orthorhombic Ge2N2O in Cmc21; SevenNet-l3i5 (machine-learned potential); volume: 14.2 A^3/atom [lab value: volume 13.68 Å³/atom (diffraction)]
tetragonal ZnAg in I41/amd; MACE-MPA-0 (machine-learned potential); volume: 16.2 A^3/atom [lab value: ZnAg (Pm-3m): volume 15.72 Å³/atom (diffraction)]